First-principles data

Q: What does r2SCAN+rVV10 give for rhombohedral germanium monotelluride [R-3m]?
A: The mean atomic volume is 28.6 Å3/atom.
Experimentally, GeTe (Fm-3m) has a volume of 27.16 Å³/atom (diffraction).

Task: estimate the r2SCAN result for La3ThNi4 [P3m1].
Answer: mean atomic volume 25.6 Å3/atom

Task: estimate the r2SCAN+rVV10 result for tetragonal Ge2S5Sn [P41212].
Answer: mean atomic volume 24.7 Å3/atom

Q: What does r2SCAN+rVV10 give for tetragonal CaSnN2 (calcium tin nitride) [I-42d]?
A: The mean atomic volume is 15.5 Å3/atom.

Q: What does r2SCAN+rVV10 give for cubic carborundum [Pm-3n]?
A: The mean atomic volume is 12.5 Å3/atom.
As measured, SiC (R3m) has a volume of 10.33 Å³/atom (diffraction).

Task: estimate the r2SCAN result for rhombohedral Zr6Hg2C5 (zirconium mercury carbide) [R-3m].
Answer: mean atomic volume 15.3 Å3/atom

Q: What does r2SCAN give for rhombohedral C8CaO8Zr12 [R-3m]?
A: The mean atomic volume is 14.2 Å3/atom.

Task: estimate the r2SCAN result for In3SbO6 [R-3].
Answer: mean atomic volume 15.3 Å3/atom

Task: estimate the r2SCAN result for ZnHfN2 [R32].
Answer: mean atomic volume 16.4 Å3/atom

Q: What does r2SCAN+D4 give for rhombohedral tungsten monosulfide [R-3m]?
A: The mean atomic volume is 17.5 Å3/atom.

Q: What does r2SCAN give for Mo5P6 [P-62m]?
A: The mean atomic volume is 15.4 Å3/atom.

Q: What does r2SCAN give for hexagonal BeCO2Sc2 [P63mc]?
A: The mean atomic volume is 10.6 Å3/atom.

Q: What does r2SCAN give for orthorhombic Ni-Ru-Pt-Cu compound Ni5RuPt5Cu [Pmmm]?
A: The mean atomic volume is 13.1 Å3/atom.

Task: estimate the r2SCAN+rVV10 result for monoclinic rhenium(III) iodide [C2/m].
Answer: mean atomic volume 37.3 Å3/atom
When ReI3 (P21/m) is measured, the volume is 35.92 Å³/atom (diffraction).

Q: What does r2SCAN give for tetragonal BiAuCl4 (bismuth gold chloride) [P4122]?
A: The mean atomic volume is 35.3 Å3/atom.

Q: What does r2SCAN give for tetragonal Cu4O12Si5 [I-4]?
A: The mean atomic volume is 23.4 Å3/atom.

Q: What does r2SCAN give for cubic Fe2MnSi (iron manganese silicide) [Fm-3m]?
A: The mean atomic volume is 10.8 Å3/atom.
When it is measured, the volume is 10.92 Å³/atom (diffraction).

Task: estimate the r2SCAN result for TiSnO3 [R3m].
Answer: mean atomic volume 12.6 Å3/atom

Task: estimate the r2SCAN result for Ta3Au2N2 [P63/mmc].
Answer: mean atomic volume 13.8 Å3/atom

Q: What does r2SCAN give for hexagonal MnFeP [P-62m]?
A: The mean atomic volume is 11.5 Å3/atom.

Q: What does r2SCAN give for orthorhombic Ti-Nb-In compound TiNb3In10 [Amm2]?
A: The mean atomic volume is 21.6 Å3/atom.

Task: estimate the r2SCAN+U result for triclinic V3O4 (vanadium oxide) [P1].
Answer: mean atomic volume 10.6 Å3/atom

Task: estimate the r2SCAN result for hexagonal CaInN (calcium indium nitride) [P63mc].
Answer: mean atomic volume 18.5 Å3/atom

Q: What does r2SCAN give for Zr25Pd3Ge12 [P-31m]?
A: The mean atomic volume is 19.9 Å3/atom.